Relaxed structures from a DFT study of Ca on Bi's site in Bi2Se3 (R-3m)

They can include metastable forms and reference structures, such as a clean host or a free molecule. Learned potentials proposed many of the starting structures, and made any amorphous part.

A periodic cell (Bi19CaSe30, charge -1), relaxed in r2SCAN+rVV10:
50
Lattice="-10.3616 3.5894 0 -4.1447 -4.7858 -9.76 -6.217 -5.9823 9.76" pbc="T T T"
Bi -12.444 -2.393 -7.858
Bi -8.293 -2.364 -7.851
Se -14.511 -3.579 -6.295
Se -10.359 -3.55 -6.307
Se -6.221 -3.557 -6.312
Se -12.45 0.001 -6.307
Se -16.581 -4.786 -3.481
Se -12.445 -4.788 -3.47
Se -8.293 -4.78 -3.452
Se -14.516 -1.203 -3.47
Se -10.365 -1.216 -3.454
Se -6.218 -1.212 -3.46
Bi -18.665 -5.982 -1.933
Bi -14.52 -5.98 -1.928
Bi -10.365 -5.975 -1.922
Bi -6.214 -5.979 -1.92
Bi -12.434 -2.395 -1.905
Bi -8.281 -2.388 -1.897
Bi -4.139 -2.392 -1.915
Bi -10.368 1.194 -1.917
Se -16.587 -7.18 -0.021
Se -12.438 -7.185 -0.025
Se -8.292 -7.175 -0.012
Se -14.517 -3.567 0.004
Se -10.37 -3.585 -0.012
Se -6.201 -3.603 0.024
Se -12.453 -0.013 0.013
Se -8.284 0.018 -0.034
Se -4.147 0.019 -0.013
Ca -14.499 -1.194 1.839
Bi -10.37 -8.368 1.907
Bi -16.582 -4.743 1.947
Bi -12.422 -4.743 1.943
Bi -10.366 -1.226 1.946
Bi -6.181 -1.203 1.933
Bi -2.105 -1.207 1.929
Bi -8.246 -4.814 1.958
Se -12.382 -2.4 3.441
Se -4.134 -2.336 3.431
Se -10.368 -5.985 3.468
Se -6.235 -5.996 3.458
Se -14.503 -5.945 3.478
Se -8.251 -2.387 3.479
Se -8.309 -7.204 6.288
Se -14.527 -3.596 6.27
Se -10.36 -3.59 6.276
Se -6.225 -3.59 6.275
Bi -12.45 -4.776 7.831
Bi -8.303 -4.778 7.826
Se -6.206 -5.972 9.728

A periodic cell (Bi19CaSe30, charge +1), relaxed in r2SCAN+rVV10:
50
Lattice="-10.3616 3.5894 0 -4.1447 -4.7858 -9.76 -6.217 -5.9823 9.76" pbc="T T T"
Bi -8.264 -2.483 -7.842
Bi -12.398 -2.309 -7.78
Se -10.345 -3.563 -6.262
Se -6.18 -3.564 -6.257
Se -12.403 0.081 -6.26
Se -14.461 -3.539 -6.235
Se -16.598 -4.807 -3.508
Se -12.432 -4.808 -3.497
Se -8.314 -4.776 -3.504
Se -14.494 -1.219 -3.53
Se -10.392 -1.183 -3.507
Se -6.228 -1.177 -3.497
Bi -6.243 -6 -1.965
Bi -12.474 -2.369 -2.013
Bi -8.311 -2.392 -1.987
Bi -4.136 -2.36 -1.997
Bi -18.653 -5.976 -1.875
Bi -14.524 -5.953 -1.947
Bi -10.365 -6.015 -1.943
Bi -10.403 1.202 -1.896
Se -14.519 -3.578 -0.056
Se -6.268 -3.536 -0.081
Se -10.363 -10.729 -0.01
Se -16.565 -7.163 0.033
Se -12.431 -7.169 -0.011
Se -8.254 -7.152 0.014
Se -4.086 -0.076 -0.002
Se -12.413 0.001 -0.026
Se -10.299 -3.626 0.113
Se -8.433 -0.029 0.122
Ca -14.545 -1.011 1.522
Bi -8.419 -4.675 1.843
Bi -10.351 -8.341 1.926
Bi -16.485 -4.802 1.932
Bi -12.584 -4.844 1.941
Bi -10.278 -1.032 1.899
Bi -6.139 -1.2 1.977
Bi -2.074 -1.186 1.974
Se -4.124 -2.367 3.434
Se -14.523 -6.135 3.478
Se -10.403 -5.909 3.455
Se -8.299 -2.344 3.462
Se -15.731 -2.554 3.628
Se -13.323 -2.569 3.585
Se -8.247 -7.145 6.216
Se -10.43 -3.606 6.259
Se -6.208 -3.613 6.259
Se -14.465 -3.673 6.478
Bi -8.269 -4.785 7.816
Bi -12.357 -4.788 7.881

A periodic cell (Bi37CaSe57, charge -1), relaxed in r2SCAN+rVV10:
95
Lattice="-4.1447 9.5717 -9.76 -14.5063 3.5894 0 -4.1447 11.9646 9.76" pbc="T T T"
Se -4.142 9.565 -9.756
Bi -16.584 11.959 -7.819
Bi -12.432 11.969 -7.819
Bi -8.291 11.982 -7.823
Se -4.15 7.176 -6.265
Se -14.507 10.773 -6.26
Se -10.358 10.774 -6.266
Se -6.223 10.77 -6.267
Se -12.447 14.345 -6.254
Se -16.588 14.351 -6.261
Se -8.286 14.37 -6.246
Se -10.355 5.983 -3.479
Se -6.21 5.987 -3.469
Se -16.578 9.579 -3.469
Se -12.429 9.574 -3.475
Se -8.279 9.57 -3.471
Se -4.143 9.572 -3.467
Se -14.514 13.162 -3.466
Se -10.35 13.152 -3.474
Se -6.207 13.155 -3.472
Se -16.578 16.738 -3.463
Se -12.453 16.737 -3.47
Se -8.278 16.751 -3.491
Bi -12.432 4.786 -1.931
Bi -8.281 4.785 -1.918
Bi -4.139 4.794 -1.906
Bi -14.503 8.376 -1.914
Bi -10.355 8.381 -1.919
Bi -6.208 8.38 -1.901
Bi -16.571 11.969 -1.903
Bi -12.422 11.966 -1.908
Bi -8.277 11.963 -1.909
Bi -14.5 15.55 -1.9
Bi -10.36 15.548 -1.92
Bi -18.644 15.553 -1.903
Bi -6.216 15.556 -1.926
Bi -16.567 19.141 -1.914
Bi -12.437 19.133 -1.93
Bi -8.293 19.141 -1.938
Se -10.363 3.585 0.007
Se -6.219 3.572 -0.003
Se -2.069 3.574 -0.002
Se -12.431 7.174 0.008
Se -8.294 7.17 0.01
Se -4.146 7.194 0.029
Se -14.502 10.77 0.012
Se -10.368 10.77 -0.002
Se -6.202 10.755 0.03
Se -16.595 14.346 0.036
Se -12.408 14.361 0.004
Se -8.291 14.368 -0.007
Se -10.361 17.949 0.007
Se -18.647 17.952 0.013
Se -14.484 17.957 0.008
Se -20.72 21.536 0.007
Se -16.576 21.533 0.008
Se -12.427 21.541 0.006
Ca -4.142 9.569 1.842
Bi -14.513 5.984 1.939
Bi -12.423 9.565 1.948
Bi -10.346 13.145 1.939
Bi -12.45 16.732 1.937
Bi -8.292 16.74 1.934
Bi -18.652 20.34 1.949
Bi -14.508 20.334 1.938
Bi -10.369 20.334 1.935
Bi -10.364 5.975 1.95
Bi -6.219 6.022 1.979
Bi -8.249 9.54 1.982
Bi -16.569 9.612 1.978
Bi -14.531 13.13 1.979
Bi -6.176 13.141 1.974
Bi -16.617 16.732 1.976
Se -14.492 8.362 3.502
Se -10.372 8.362 3.506
Se -6.245 8.351 3.485
Se -16.539 11.945 3.484
Se -12.406 11.955 3.502
Se -8.273 11.954 3.513
Se -14.513 15.546 3.513
Se -10.36 15.546 3.493
Se -18.647 15.592 3.482
Se -6.222 15.569 3.501
Se -12.435 19.138 3.495
Se -16.573 19.162 3.503
Se -14.486 10.759 6.286
Se -10.36 10.76 6.277
Se -6.207 10.763 6.269
Se -16.573 14.356 6.27
Se -12.428 14.355 6.279
Se -8.285 14.367 6.284
Se -18.644 17.961 6.283
Bi -14.503 13.155 7.829
Bi -10.353 13.166 7.84
Bi -6.214 13.166 7.836

A periodic cell (Bi19CaSe30, charge -1), relaxed in HSE06:
50
Lattice="-10.3616 3.5894 0 -4.1447 -4.7858 -9.76 -6.217 -5.9823 9.76" pbc="T T T"
Bi -12.443 -2.395 -7.864
Bi -8.292 -2.368 -7.855
Se -14.511 -3.587 -6.321
Se -10.361 -3.555 -6.332
Se -6.224 -3.56 -6.331
Se -12.452 -0.004 -6.329
Se -16.583 -4.78 -3.454
Se -12.442 -4.78 -3.446
Se -8.295 -4.777 -3.431
Se -14.515 -1.199 -3.445
Se -10.368 -1.21 -3.431
Se -6.221 -1.211 -3.438
Bi -18.669 -5.982 -1.925
Bi -14.52 -5.976 -1.924
Bi -10.369 -5.972 -1.917
Bi -6.214 -5.973 -1.912
Bi -12.437 -2.39 -1.896
Bi -8.286 -2.383 -1.893
Bi -4.144 -2.392 -1.91
Bi -10.366 1.2 -1.911
Se -16.586 -7.187 -0.027
Se -12.439 -7.19 -0.027
Se -8.294 -7.176 -0.014
Se -14.518 -3.569 0.006
Se -10.374 -3.584 -0.02
Se -6.206 -3.6 0.023
Se -12.448 -0.008 0.012
Se -8.286 0.022 -0.038
Se -4.144 0.02 -0.016
Ca -14.495 -1.194 1.825
Bi -10.369 -8.374 1.904
Bi -8.247 -4.815 1.948
Bi -16.582 -4.749 1.94
Bi -12.412 -4.743 1.938
Bi -10.364 -1.236 1.939
Bi -6.177 -1.208 1.928
Bi -2.103 -1.21 1.926
Se -10.364 -5.992 3.444
Se -6.257 -6.01 3.433
Se -14.5 -5.948 3.45
Se -12.363 -2.413 3.425
Se -4.133 -2.317 3.416
Se -8.249 -2.394 3.453
Se -8.313 -7.2 6.316
Se -14.526 -3.591 6.295
Se -10.359 -3.589 6.309
Se -6.219 -3.584 6.3
Bi -12.458 -4.775 7.84
Bi -8.298 -4.772 7.833
Se -16.563 -2.381 9.727

A periodic cell (Bi19CaSe30, net moment 1 μB), relaxed in HSE06:
50
Lattice="-10.3616 3.5894 0 -4.1447 -4.7858 -9.76 -6.217 -5.9823 9.76" pbc="T T T"
Bi -12.452 -2.393 -7.857
Bi -8.3 -2.357 -7.852
Se -14.526 -3.582 -6.304
Se -10.372 -3.549 -6.314
Se -6.239 -3.546 -6.317
Se -12.467 0 -6.324
Se -16.575 -4.778 -3.469
Se -12.445 -4.777 -3.464
Se -14.521 -1.199 -3.454
Se -8.296 -4.783 -3.446
Se -10.369 -1.214 -3.439
Se -6.21 -1.22 -3.444
Bi -18.657 -5.984 -1.933
Bi -14.511 -5.977 -1.935
Bi -10.365 -5.968 -1.928
Bi -6.211 -5.972 -1.916
Bi -12.433 -2.392 -1.904
Bi -8.284 -2.389 -1.902
Bi -4.139 -2.398 -1.912
Bi -10.358 1.192 -1.914
Se -16.594 -7.195 -0.031
Se -12.45 -7.2 -0.034
Se -8.307 -7.182 -0.02
Se -14.524 -3.584 0.002
Se -10.375 -3.577 -0.022
Se -6.202 -3.591 0.023
Se -12.433 0.004 0.022
Se -8.274 0.029 -0.039
Se -4.14 0.02 -0.009
Ca -14.498 -1.197 1.821
Bi -10.376 -8.365 1.908
Bi -16.589 -4.741 1.941
Bi -12.415 -4.741 1.942
Bi -6.187 -1.204 1.942
Bi -2.112 -1.197 1.941
Bi -8.248 -4.816 1.952
Bi -10.369 -1.238 1.951
Se -6.261 -6.011 3.439
Se -12.36 -2.413 3.436
Se -4.141 -2.313 3.43
Se -10.364 -5.986 3.45
Se -14.507 -5.941 3.454
Se -8.252 -2.396 3.474
Se -8.301 -7.208 6.308
Se -14.503 -3.598 6.287
Se -10.34 -3.599 6.295
Se -6.212 -3.585 6.285
Bi -12.443 -4.785 7.838
Bi -8.289 -4.778 7.829
Se -16.561 -2.383 9.729

A periodic cell (Bi19CaSe30, charge +1), relaxed in HSE06:
50
Lattice="-10.3616 3.5894 0 -4.1447 -4.7858 -9.76 -6.217 -5.9823 9.76" pbc="T T T"
Bi -8.262 -2.484 -7.861
Bi -12.393 -2.305 -7.794
Se -10.342 -3.556 -6.305
Se -6.177 -3.562 -6.304
Se -14.453 -3.524 -6.268
Se -12.402 0.076 -6.298
Se -16.598 -4.799 -3.466
Se -12.434 -4.805 -3.457
Se -8.312 -4.774 -3.466
Se -14.489 -1.223 -3.49
Se -10.393 -1.183 -3.468
Se -6.228 -1.177 -3.456
Bi -12.479 -2.36 -2.002
Bi -8.307 -2.399 -1.978
Bi -4.142 -2.357 -1.972
Bi -18.657 -5.971 -1.859
Bi -10.365 -6.017 -1.929
Bi -6.248 -6 -1.945
Bi -14.529 -5.948 -1.94
Bi -10.402 1.208 -1.889
Se -14.523 -3.588 -0.056
Se -6.266 -3.537 -0.075
Se -10.36 -10.724 -0.016
Se -16.567 -7.16 0.025
Se -12.428 -7.169 -0.015
Se -8.251 -7.152 0.012
Se -4.085 -0.075 -0.007
Se -12.412 0.004 -0.024
Se -10.297 -3.625 0.115
Se -8.441 -0.03 0.12
Ca -14.543 -1.029 1.519
Bi -8.449 -4.659 1.818
Bi -10.347 -8.341 1.906
Bi -12.592 -4.855 1.928
Bi -16.477 -4.813 1.916
Bi -10.253 -1.009 1.885
Bi -6.126 -1.197 1.959
Bi -2.08 -1.185 1.955
Se -14.523 -6.137 3.439
Se -10.41 -5.909 3.414
Se -4.122 -2.355 3.402
Se -8.285 -2.335 3.418
Se -15.719 -2.593 3.61
Se -13.337 -2.609 3.569
Se -8.26 -7.151 6.266
Se -10.431 -3.619 6.309
Se -6.214 -3.61 6.302
Se -14.466 -3.657 6.49
Bi -8.263 -4.79 7.836
Bi -12.362 -4.775 7.882

A periodic cell (Bi19CaSe30, charge -1), relaxed in DD-RSH-CAM with forces of up to 0.10 eV/Å left:
50
Lattice="-10.3616 3.5894 0 -4.1447 -4.7858 -9.76 -6.217 -5.9823 9.76" pbc="T T T"
Bi -12.442 -2.396 -7.861
Bi -8.291 -2.368 -7.855
Se -14.511 -3.583 -6.308
Se -10.358 -3.554 -6.321
Se -6.22 -3.559 -6.326
Se -12.45 -0.003 -6.32
Se -16.582 -4.781 -3.467
Se -12.445 -4.784 -3.456
Se -14.517 -1.199 -3.457
Se -8.293 -4.777 -3.439
Se -10.365 -1.212 -3.441
Se -6.218 -1.208 -3.446
Bi -18.667 -5.98 -1.931
Bi -14.522 -5.976 -1.925
Bi -10.367 -5.972 -1.919
Bi -6.216 -5.976 -1.916
Bi -12.436 -2.391 -1.902
Bi -8.283 -2.386 -1.894
Bi -4.141 -2.388 -1.912
Bi -10.37 1.197 -1.914
Se -16.587 -7.18 -0.021
Se -12.438 -7.184 -0.025
Se -8.292 -7.176 -0.012
Se -14.517 -3.568 0.004
Se -10.37 -3.585 -0.012
Se -6.201 -3.602 0.024
Se -12.454 -0.012 0.013
Se -8.284 0.018 -0.034
Se -4.147 0.018 -0.013
Ca -14.496 -1.198 1.835
Bi -10.367 -8.371 1.903
Bi -16.58 -4.747 1.944
Bi -12.419 -4.746 1.941
Bi -10.363 -1.229 1.943
Bi -6.179 -1.207 1.93
Bi -2.103 -1.209 1.926
Bi -8.244 -4.818 1.955
Se -6.234 -6 3.444
Se -12.381 -2.403 3.428
Se -4.133 -2.341 3.417
Se -10.368 -5.989 3.455
Se -14.503 -5.949 3.464
Se -8.251 -2.391 3.466
Se -8.309 -7.2 6.301
Se -14.528 -3.594 6.283
Se -10.361 -3.586 6.29
Se -6.224 -3.586 6.289
Bi -12.452 -4.772 7.835
Bi -8.305 -4.774 7.829
Se -6.206 -5.972 9.728

A periodic cell (Bi19CaSe30, net moment 1 μB), relaxed in DD-RSH-CAM:
50
Lattice="-10.3616 3.5894 0 -4.1447 -4.7858 -9.76 -6.217 -5.9823 9.76" pbc="T T T"
Bi -12.452 -2.393 -7.851
Bi -8.3 -2.356 -7.847
Se -14.525 -3.582 -6.289
Se -10.371 -3.549 -6.3
Se -6.239 -3.545 -6.304
Se -12.466 0.001 -6.311
Se -16.576 -4.778 -3.483
Se -12.446 -4.777 -3.478
Se -8.296 -4.784 -3.459
Se -14.521 -1.201 -3.47
Se -10.368 -1.216 -3.451
Se -6.21 -1.22 -3.457
Bi -18.658 -5.984 -1.938
Bi -14.512 -5.976 -1.94
Bi -10.365 -5.968 -1.933
Bi -6.211 -5.971 -1.921
Bi -12.433 -2.391 -1.909
Bi -8.283 -2.39 -1.906
Bi -4.138 -2.399 -1.917
Bi -10.359 1.192 -1.919
Se -16.594 -7.193 -0.03
Se -12.45 -7.199 -0.034
Se -8.307 -7.182 -0.02
Se -14.524 -3.582 0.002
Se -10.374 -3.578 -0.021
Se -6.2 -3.591 0.024
Se -12.436 0.003 0.023
Se -8.274 0.027 -0.038
Se -4.14 0.019 -0.008
Ca -14.498 -1.197 1.824
Bi -10.376 -8.364 1.913
Bi -16.588 -4.741 1.947
Bi -12.417 -4.741 1.947
Bi -6.187 -1.205 1.948
Bi -2.111 -1.198 1.946
Bi -8.247 -4.814 1.957
Bi -10.37 -1.237 1.957
Se -6.254 -6.006 3.449
Se -12.367 -2.409 3.445
Se -4.14 -2.321 3.439
Se -10.364 -5.984 3.465
Se -14.507 -5.939 3.47
Se -8.253 -2.396 3.489
Se -8.301 -7.21 6.294
Se -14.504 -3.6 6.273
Se -10.34 -3.6 6.282
Se -6.212 -3.585 6.271
Bi -12.443 -4.785 7.833
Bi -8.288 -4.779 7.823
Se -16.561 -2.384 9.73

A periodic cell (Bi19CaSe30, charge +1), relaxed in DD-RSH-CAM:
50
Lattice="-10.3616 3.5894 0 -4.1447 -4.7858 -9.76 -6.217 -5.9823 9.76" pbc="T T T"
Bi -8.262 -2.467 -7.851
Bi -12.397 -2.311 -7.795
Se -10.344 -3.558 -6.3
Se -6.179 -3.564 -6.295
Se -14.451 -3.534 -6.257
Se -12.399 0.08 -6.293
Se -16.601 -4.8 -3.467
Se -12.441 -4.807 -3.464
Se -8.314 -4.775 -3.469
Se -14.486 -1.232 -3.501
Se -10.394 -1.182 -3.471
Se -6.23 -1.172 -3.462
Bi -12.475 -2.367 -2.002
Bi -8.31 -2.396 -1.979
Bi -4.146 -2.365 -1.984
Bi -18.658 -5.978 -1.862
Bi -14.531 -5.953 -1.941
Bi -10.366 -6.013 -1.934
Bi -6.246 -5.994 -1.95
Bi -10.394 1.212 -1.888
Se -14.519 -3.584 -0.058
Se -6.269 -3.536 -0.079
Se -10.364 -10.724 -0.013
Se -16.568 -7.16 0.029
Se -12.428 -7.166 -0.017
Se -8.253 -7.153 0.014
Se -4.086 -0.072 -0.006
Se -12.41 0.002 -0.029
Se -10.297 -3.628 0.114
Se -8.436 -0.031 0.119
Ca -14.545 -1.024 1.513
Bi -8.436 -4.661 1.819
Bi -10.349 -8.343 1.912
Bi -12.585 -4.852 1.926
Bi -16.476 -4.812 1.918
Bi -10.26 -1.022 1.882
Bi -6.136 -1.201 1.963
Bi -2.071 -1.19 1.963
Se -10.402 -5.905 3.414
Se -4.123 -2.36 3.403
Se -8.291 -2.339 3.424
Se -14.519 -6.114 3.458
Se -15.723 -2.583 3.615
Se -13.337 -2.603 3.569
Se -8.255 -7.15 6.264
Se -10.433 -3.621 6.311
Se -6.21 -3.613 6.299
Se -14.465 -3.663 6.481
Bi -8.26 -4.785 7.829
Bi -12.371 -4.776 7.885
